Calculated properties

Compound; Symmetry; Case; Method; Remark; Result; experiment
Ru₂BiO₆; P-31m, trigonal; (0001) in-plane biaxial strain of +3%; SevenNet-0 (machine-learned potential); -; "strain energy per atom 11.08 meV atom⁻¹; mean in-plane stress σ∥ (positive = tensile) 4.999 GPa"; -
CsAgS₃; C2/c, monoclinic; (001) in-plane biaxial strain of +1%; hybrid DFT (HSE06); -; electron effective mass 0.57 mₑ; -
NbMo₃SSe₇; Pm, monoclinic; -; vdW-DF2; -; average volume per atom 23.4 Å³/atom; -
Hf₄NbCrN₆; Amm2, orthorhombic; -; rMS-RPBEl; -; "mean density of states in a window of roughly ±0.4 eV centred on EF 0.321 states/eV per atom; electron spin polarization in an energy window around EF 14.23 %; largest local spin magnetic moment μ_spin 2.985 μ_B"; -
FeSc2Si2; Immm; -; DFT (r2SCAN); -; bulk elastic modulus 135 GPa; -
CoRuP₂; P2₁/m, monoclinic; [010] axis strained uniaxially by -0.5%; DFT (r2SCAN); -; "mean density of states in a window of roughly ±0.2 eV centred on EF 0.318 states/eV per atom; strain energy per atom 0.286 meV atom⁻¹; uniaxial stress σ (positive in tension) -1.171 GPa"; -
Pb₃Si₃N₈; P-6, hexagonal; lattice fixed to that of Ge₃Si₃N₈; PBEsol+D3; -; calculated direct band gap 0.559 eV; -
Pb3SiO; Pm-3m; -; DFT (r2SCAN); -; average volume per atom 24.5 Å³/atom; -
TiVNb2S8; P-3m1; -; r²SCAN+D3(BJ); -; ΔHf -1.30 eV atom⁻¹; -
VIr3; Pm-3m; -; DFT-PBEsol; -; average volume per atom 13.7 Å³/atom; volume 13.83 Å³/atom (diffraction)
Al2Se3S2; Cm; -1% uniaxial strain along [010]; vdW-DF-cx; -; calculated bandgap 1.73 eV; -
Ir₃RuSe₈; R-3, rhombohedral; -; MS0; doubtful: it includes the strain energy of another functional's geometry; ΔHf -0.21 eV atom⁻¹; -